HSE12s run on Al2BAs3, (010) surface slab, around 11 Å in thickness, indices relative to the ordered structure's axes, outermost As exchanged for P finished: electron affinity = 3.9 eV
HSE run on (100)-oriented orthorhombic TeSe surface (P2_12_12_1, No. 19), 9.5 Å slab finished: calculated bandgap energy = 0.6 eV [experiment: bulk Se0.5Te0.5 (alloy, P3121): optical gap 0.75 eV (approximate, nominal composition, optical absorption)]
r²SCAN+rVV10 run on ThCo, (001) surface slab, ≈8-Å-thick layer finished: work function = 3.4 eV
r²SCAN+SOC run on hexagonal Ca2PtGe3 (P6/mmm, No. 191), lanthanum-for-calcium substitution (next to 8 Ge and 4 Pt), 1-in-8 replacement (remark: doubtful: it includes the strain energy of another functional's geometry) finished: energy of substitution = -0.7 eV
HSEsol+SOC run on monoclinic CoPtB2 (C2/m, No. 12) finished: density of states within about 0.4 eV of the Fermi energy = 0.251 states/eV per atom
HSE run on tetragonal Ga2Te5 (I4/m, No. 87) finished: calculated largest energy gap near the Fermi level = 1.658 eV, calculated ε(lowest unoccupied) − ε(highest occupied) = 1.658 eV [experiment: Ga2Te5 (I4/m): smallest direct gap 1.36 eV (film, optical absorption corrected for scattering)]
r²SCAN run on Ti4NiAl7 (Immm), neutral Al vacancy (next to 6 Al, 2 Ni and 4 Ti), 36-atom cell, from the pure elements finished: E_f = 2.7 eV
rev-vdW-DF2 run on SrGe2P2 (R-3m), sheet, 2 layers finished: valence band maximum below the vacuum level = 4.0 eV
MACE-MPA-0 (machine-learned potential) run on tetragonal Sr2Ni4SnSb3 (P-4m2, No. 115), neutral antisite tin on the nickel sublattice (site 1 of 3), 30-atom supercell, referenced to the pure elements finished: E_f = 1.2 eV
GGA-PBEsol run on AuAg3 (Cmcm), (110) surface, 9.9 Å film finished: specific surface energy = 1.3 J/m^2
LDA run on monoclinic Mg2SeIBr (C2/m, No. 12) finished: B_0 = 35 GPa
LDA run on Si2N2O (Cmc21), Ru substituting for Si, 12.5% Ru finished: calculated ε(lowest unoccupied) − ε(highest occupied) = 0.978 eV
GGA-PBEsol run on TiMnIrZn, (110) surface slab, approx. thickness 8 Å, Hf instead of the outermost Ti finished: magnetic moment per atom = 0.6 Bohr magnetons per atom
r²SCAN run on orthorhombic Ca2AgCu3Sn4 (C222, No. 21), zirconium-for-calcium substitution, 1-in-6 replacement finished: lattice parameter a = 6.179 Å, unit cell dimension b = 6.222 Å, unit-cell parameter c = 11.17 Å, average of the 16 shortest interatomic distances from the doping site = 3.438 Å, change in cell volume per atom = -1.293 %
SevenNet-l3i5 (machine-learned potential) run on CoPd3Ni4 (I4/mmm) finished: c44 = 96.15 GPa, Poisson's ratio from the Hill-averaged bulk and shear moduli = 0.350, polycrystalline longitudinal sound velocity = 5.287 km/s, shear sound speed (polycrystalline) = 2.540 km/s, Θ_D (elastic) = 364.4 K
GGA-PBEsol run on Sc6Te2Se (C2/m) finished: ΔE_f = -1.0 eV per atom
PET-OMat-S (machine-learned potential) run on (101)-oriented tetragonal CuSn4 surface (P4/nbm, No. 125), 8.6 Å slab finished: specific surface energy = 0.4 J/m^2
GGA-PBEsol run on PtOF2, selenium-for-fluorine substitution (2-fold site) in a sheet, 1-in-16 replacement (remark: doubtful) finished: valence band maximum below the vacuum level = 7.2 eV
r²SCAN+rVV10 run on P2WO8, 2D sheet finished: valence band maximum below the vacuum level = 10.1 eV
PET-OMat-S (machine-learned potential) run on rhombohedral Fe3S8 (R-3, No. 148), neutral sulfur-site vacancy (4-fold site), supercell size: 33 atoms, chemical potential limit: S-rich finished: E_f = 2.9 eV
PBEsol+D3 run on Al2SeSCl2 (Pm) (remark: doubtful: it includes the strain energy of another functional's geometry) finished: ΔH_mix relative to AlSCl (P3m1) and AlSeCl (P3m1) = 2.592 meV atom⁻¹
r²SCAN run on (110)-oriented tetragonal SrRh2SiGe surface (P4/nmm, No. 129), 6.3 Å slab finished: specific surface energy = 1.2 J/m^2
HISS+SOC run on (110)-oriented cubic HfZrRuRh surface (F-43m, No. 216), 9.1 Å slab finished: density of states within about 0.2 eV of the Fermi energy = 0.356 states/eV per atom
rVV10 run on monoclinic Ge2ZrF8 (C2/m, No. 12), chlorine-for-fluorine substitution (site 3 of 3), 1-in-32 replacement (remark: doubtful: the cells may differ in a second way, such as a distortion that only some of them made, so their differences needn't come from the stated change) finished: energy of substitution = 2.3 eV
vdW-DF2 run on BiSbAsP (P1) (remark: doubtful: it includes the strain energy of another functional's geometry) finished: ΔE_f = 0.2 eV per atom
r²SCAN run on (001)-oriented tetragonal ZrNiSi surface (I4/mmm, No. 139), 12.9 Å slab finished: specific surface energy = 1.8 J/m^2
GGA-PBEsol run on (010)-oriented monoclinic Mn2Al3Si2 surface (Cm, No. 8), 4.5 Å slab (remark: doubtful: the cells may differ in a second way, such as a distortion that only some of them made, so their differences needn't come from the stated change) finished: work function = 4.4 eV
r²SCAN+rVV10 run on orthorhombic CuSiO3 (Pmma, No. 51) (remark: not the ground state; doubtful) finished: calculated largest energy gap near the Fermi level = 1.439 eV [experiment: CuSiO3 (dehydrated dioptase, R-3): band gap 3.52 eV (powder, 300 K, UV-VIS reflectance)]
GGA-PBEsol run on (10-11)-oriented hexagonal BaSi2 surface (P6/mmm, No. 191), 11.6 Å slab (remark: doubtful: the reference from which the result counts may be unsound) finished: specific surface energy = 0.5 J/m^2
r²SCAN run on YWN3 (Ama2), (010) surface, 14.5 Å film finished: specific surface energy = 1.1 J/m^2
r²SCAN run on (010)-oriented monoclinic Bi4SeTe5 surface (C2/m, No. 12), 8.7 Å slab (remark: doubtful: it includes the strain energy of another functional's geometry) finished: specific surface energy = 0.3 J/m^2
r²SCAN+rVV10 run on (001)-oriented monoclinic Fe2IrRh6 surface (C2/m, No. 12), 19.3 Å slab finished: density of states within about 0.2 eV of the Fermi energy = 1.171 states/eV per atom, near-E_F spin polarization = 14.07 %, highest spin moment of any atom = 3.422 Bohr magnetons